DFT results

PW91 run on rutile (TiO₂) finished: theoretical direct band gap = 1.842 eV; vs measured: smallest direct gap 3.2 eV (rutile)
HSE06 hybrid DFT run on zinc-blende InSb (remark: doubtful: the gap is so narrow that the bands may be crossed or inverted) finished: theoretical direct band gap = 0.119 eV; vs measured: band gap 0.17 eV (ZnS type, 298 K)
HSE06 hybrid DFT run on CuPt-ordered Ga₂PAs finished: theoretical direct band gap = 1.585 eV; vs measured: GaP0.5As0.5 (alloy, F-43m): smallest direct gap 2.04 eV (polycrystal, 1e+17 carriers per cm³, 300 K, electroreflectance)
HSE06 hybrid DFT run on cubic perovskite PbSnO3 (Pm-3m) finished: theoretical direct band gap = 3.777 eV; vs measured: PbSnO3 (Fd-3m): band gap 2.8 eV (powder, UV-vis diffuse reflectance)
revPBE run on α-quartz SiO2 (P3221) finished: theoretical direct band gap = 6.121 eV; vs measured: SiO2 (P42/mnm): optical gap 8.75 eV (single crystal, 290 K, optical absorption threshold)
PBE0@PBE run on K₃B₂Nb₃O₁₂ (No. 157), (0001) plane strained biaxially by +2.4%, remaining dimensions unchanged finished: theoretical direct band gap = 4.794 eV
PBE+D3(BJ) run on CdMg₄S₄Te (No. 160), (0001) plane strained biaxially by +2%, remaining dimensions unchanged finished: theoretical direct band gap = 0.759 eV
HSE06@PBE run on BaSrHfZrO6 (F-43m) finished: theoretical direct band gap = 5.291 eV
HSE06 hybrid DFT run on aluminum tantalum oxide AlTaO₄ (No. 113) finished: theoretical direct band gap = 5.214 eV
PBE0@PBE run on In₃Al₂GaSe₄Te₂, sheet, uniaxially strained by +1.5% along a shortest lattice vector finished: theoretical direct band gap = 3.054 eV
DFT-LDA run on lithium hydride LiH (No. 225), uniaxial ε_[111] = +2%, ε_⊥ = 0 finished: theoretical direct band gap = 2.550 eV
rSCAN run on indium scandium nitride In₅ScN₆ (No. 8) finished: theoretical direct band gap = 0.682 eV
PBE0@PBE run on cubic Rb₂SnBr₆ finished: theoretical direct band gap = 2.979 eV
HSE06@PBE run on CsKSiF₆ (No. 216), uniaxial strain ∥ [110]: -0.75% finished: theoretical direct band gap = 9.441 eV
HSE06@PBE run on Ge₂Si₃ (No. 12) finished: theoretical direct band gap = 1.345 eV
DFT (PBE) run on Al₂AsSb (No. 8) finished: theoretical direct band gap = 0.695 eV
HSE06@PBE run on Tl₃AsSe₃ (No. 160), (10-10) plane strained biaxially by +2%, remaining dimensions unchanged finished: theoretical direct band gap = 1.617 eV; vs measured: unstrained Tl3AsSe3 (R3m): band gap 1.3 eV
DFT-LDA run on chalcopyrite CuBS₂, (001) plane strained biaxially by +1%, remaining dimensions unchanged finished: theoretical direct band gap = 1.628 eV; vs measured: unstrained CuBS2 (I-42d): band gap 3.61 eV (powder, UV-Vis diffuse reflectance)
HSE06 hybrid DFT run on Hf₂ZrGeO₈ (No. 8) finished: theoretical direct band gap = 4.419 eV
r2SCAN meta-GGA run on bridgmanite (MgSiO3) (Pnma) finished: theoretical direct band gap = 6.810 eV; vs measured: MgSiO3 (enstatite, Pbca): band gap 8.8 eV (300 K, normal-incidence specular reflectance)
HSE06@PBE run on Ca4PSbO (I4mm) finished: theoretical direct band gap = 2.187 eV
DFT (PBE) run on cesium gold indium chloride Cs₂AuInCl₆ (No. 31), under 4 GPa finished: theoretical direct band gap = 1.062 eV
r2SCAN meta-GGA run on NbNO (No. 109), uniaxial strain ∥ [110]: +1% finished: theoretical direct band gap = 1.740 eV; vs measured: NbNO (P21/c): band gap 2.1 eV (film)
WC run on TaVMoO8 (Cm), -4.5% biaxial strain in the (100) plane finished: theoretical direct band gap = 1.701 eV
PBE+D3 run on Ge₂SiN₄ (No. 160), under biaxial strain of +1.5% in the (0001) plane finished: theoretical direct band gap = 1.848 eV
HSE06 hybrid DFT run on magnesium palladium oxide Mg₂Pd₃O₈ (No. 186) finished: theoretical direct band gap = 2.514 eV
DFT (PBE) run on Pb₂SO₅ (No. 12), uniaxial strain ∥ [010]: -3% finished: theoretical direct band gap = 3.269 eV
HSE06 hybrid DFT run on 27R-SiC (No. 160), uniaxial strain ∥ [0001]: +1.5% finished: theoretical direct band gap = 4.188 eV; vs measured: unstrained SiC (3C, F-43m): smallest direct gap 6.0 eV (298 K)
HSE06 hybrid DFT run on barium titanium oxide BaTiO₃ (No. 38), uniaxial strain ∥ [001]: -0.75% finished: theoretical direct band gap = 3.827 eV; vs measured: unstrained BaTiO3 (tetragonal, P4mm): smallest direct gap 3.05 eV (single crystal, 298 K, from k^2 extrapolation, optical absorption edge)
DFT-LDA run on lutetium titanium oxide Lu₄Ti₃O₁₂ (No. 148), under biaxial strain of -3% in the (0001) plane finished: theoretical direct band gap = 3.089 eV
HSE06 hybrid DFT run on beta-Li₃PO₄ (No. 31) finished: theoretical direct band gap = 8.056 eV; vs measured: Li3PO4 (γ, Pnma): band gap 8.0 eV (single crystal)
GW (G0W0@PBE) run on wurtzite ZnS (P63mc) finished: theoretical direct band gap = 3.438 eV; vs measured: band gap 3.91 eV (2H, 2 K, gap at Gamma)